Task: estimate the r²SCAN result for Sc8CO3N3 (space group R-3m, #166).
Answer: nearest-neighbour Sc–C distance 2.20 Å, nearest-neighbour Sc–N distance 2.21 Å and nearest-neighbour Sc–O distance 2.27 Å

Q: What does r2SCAN+U+rVV10 give for Mn2Ti2O5Br2 (space group I4/mmm, #139)?
A: The ΔE to next VB (same spin) is 0.00 eV.

Task: estimate the r²SCAN result for RbAgCrO4 (space group P31c, #159).
Answer: effective mass of electrons 17.00 m_e

Task: estimate the r²SCAN result for La4CoPd3 (space group Pmm2).
Answer: plasma frequency 2.92 eV, Fermi-surface rms average of v_F 3.46 ×10⁵ m/s, bulk resistivity × electron mean free path 21.5 ×10⁻¹⁶ Ω m², ħω_p,min 2.73 eV, maximum plasma frequency 3.09 eV and resistivity–mean free path product along the best axis 20.4 ×10⁻¹⁶ Ω m²

Q: What does r2SCAN+rVV10 shifted to the HSE06 gap give for C20H16N14Ni (space group P-1, #2)?
A: The index of refraction at 589 nm along a principal axis tilted 39° from a is 1.75, the real part of the refractive index at 589 nm with the electric field 28° off the b axis is 1.77 and the refractive index at 589 nm at 7° to the c axis is 1.86.

Q: What does r²SCAN give for FeB-type YNi (space group Pnma, #62)?
A: The average QTAIM charge of Y is 1.49 e and the average QTAIM charge of Ni is -1.49 e.

Task: estimate the r²SCAN result for SrCrNpO6 (space group P-31c, #163).
Answer: ab-plane hole mass 2.6 m_e and hole mass parallel to the c-axis 3.4 m_e

Q: What does r²SCAN give for YCo4Ga8 (space group I4/mmm)?
A: The average QTAIM charge of Y is 1.63 e, the average QTAIM charge of Co is -0.34 e and the average QTAIM charge of Ga is -0.03 e.

Task: estimate the r²SCAN result for ScZrGa2 (space group Amm2).
Answer: modulus of rigidity 63.4 GPa, modulus of elasticity in tension 158 GPa, transverse contraction ratio 0.24, crystallographic density D_x 5.86 g/cm³, bulk modulus 102 GPa and A_U 0.91

Q: What does r²SCAN give for Mg2Pd3Ag (space group P4/mmm)?
A: The electric field gradient (EFG) V_zz at magnesium nuclei is -0.10 ×10²¹ V/m², the Mg-site field-gradient asymmetry parameter is 0.00, the unsigned quadrupole coupling constant (QCC) of Mg is 0.467 MHz, the highest NQR transition frequency for Mg is 0.140 MHz, the electric field gradient (EFG) V_zz at silver nuclei is -1.16 ×10²¹ V/m² and the Ag-site field-gradient asymmetry parameter is 0.00.

Q: What does r²SCAN give for La3Rh3Ga8 (space group Immm)?
A: The interband ε_2 at 3 eV is 16 and the interband ε_2 at 5 eV is 9.6.

Q: What does r²SCAN give for Na3PaTi2S6 (space group C2/m)?
A: The barycentre of the filled part of the S 3p band referenced to the valence band edge E_v is -3.84 eV.

As measured, PdSeS (alloy, Pbca) has a band gap of 0.65 eV.
Task: estimate the HSE06 result for PdSeS (space group C2/m, #12).
Answer: theoretical minimum direct band gap 0.20 eV, theoretical E_gap with SO coupling 0.18 eV and theoretical smallest same-k valence-to-conduction gap with SOC 0.18 eV

Task: estimate the r2SCAN+rVV10 result for C12H8ClFN4O7 (space group P-1, #2).
Answer: electric field gradient (EFG) V_zz at chlorine nuclei 36.8 ×10²¹ V/m², Cl-site field-gradient asymmetry parameter 0.15, unsigned quadrupole coupling constant (QCC) of Cl 72.6 MHz, highest NQR transition frequency for Cl 36.5 MHz, electric field gradient (EFG) V_zz at fluorine nuclei 28.0 ×10²¹ V/m² and F-site field-gradient asymmetry parameter 0.21

Task: estimate the r2SCAN+rVV10 result for ScI2Cl (space group C2/m, #12).
Answer: average atomic basin volume of scandium from Bader analysis 10.7 Å3, average atomic basin volume of iodine from Bader analysis 47.4 Å3 and average atomic basin volume of chlorine from Bader analysis 32.6 Å3

Task: estimate the r²SCAN result for Sc2RhSi2 (space group P4/mbm, #127).
Answer: electric field gradient (EFG) V_zz at scandium nuclei -1.10 ×10²¹ V/m², Sc-site field-gradient asymmetry parameter 0.23, unsigned quadrupole coupling constant (QCC) of Sc 5.84 MHz, highest NQR transition frequency for Sc 1.25 MHz, electric field gradient (EFG) V_zz at rhodium nuclei -1.54 ×10²¹ V/m² and Rh-site field-gradient asymmetry parameter 0.00

Task: estimate the r2SCAN+rVV10 result for CuS2Br (space group P21/c, #14).
Answer: closest S–S contact distance 1.95 Å, nearest-neighbour Cu–S distance 2.22 Å and nearest-neighbour Cu–Br distance 2.41 Å

Q: What does r²SCAN give for Y5Rh4Cu (space group P4/mmm, #123)?
A: The lightness (L*) is 73, the CIELAB a* (+ red, − green) is 10, the CIE b* is 12 and the CIELAB chroma C* is 15.

Q: What does r2SCAN+rVV10 give for KLi2CeSb2 (space group P-3m1, #164)?
A: The unsigned quadrupole coupling constant (QCC) of Li is 0.228 MHz, the highest NQR transition frequency for Li is 0.114 MHz, the electric field gradient (EFG) V_zz at antimony nuclei is 3.49 ×10²¹ V/m², the Sb-site field-gradient asymmetry parameter is 0.01, the unsigned quadrupole coupling constant (QCC) of Sb is 45.8 MHz and the highest NQR transition frequency for Sb is 13.7 MHz.

Q: What does HSE06 give for K3InF7 (space group Cm, #8)?
A: The theoretical E_g is 3.41 eV.

Task: estimate the r²SCAN result for V2FeRuAs2 (space group Pm, #6).
Answer: electron effective mass at 23° from [101] 0.57 m_e and electron mass transverse to that direction 0.56 m_e

Q: What does r²SCAN give for Ba2Pd2Ga (space group C2/c, #15)?
A: The partial DOS of Ba 5d states at E_F per eV and Ba atom is 0.27, the partial DOS of Pd 4d states at E_F per eV and Pd atom is 0.13, the partial DOS of Ga 4s states at E_F per eV and Ga atom is 0.029 and the partial DOS of Ga 4p states at E_F per eV and Ga atom is 0.39.

Task: estimate the HSE06 result for Na2Fe(CO3)(SO4) (space group P21/m, #11).
Answer: theoretical E_g 4.22 eV

Task: estimate the r²SCAN result for Sc4BBr2Cl3 (space group C2/m, #12).
Answer: nearest-neighbour Sc–B distance 2.29 Å, nearest-neighbour Sc–Cl distance 2.56 Å and nearest-neighbour Sc–Br distance 2.74 Å